First-principles data

[r2SCAN+D3] NaCl-type NaBr: longitudinal sound velocity = 3.63 km/s, transverse sound velocity = 2.10 km/s, Θ_D = 233 K [measured: longitudinal speed of sound = 3.357 km/s (rock salt, 298 K, Hill average of single-crystal elastic constants, ultrasonic pulse), transverse speed of sound = 1.885 km/s (298 K), Debye temperature = 225 K (measured at about half the Debye temperature)]
[DFT (PBE)] cubic InP (F-43m, #216): longitudinal sound velocity = 4.70 km/s, transverse sound velocity = 2.61 km/s, Θ_D = 288 K [measured: longitudinal speed of sound = 5.13 km/s, transverse speed of sound = 3.1 km/s, Debye temperature = 321 K (zincblende, 0 K)]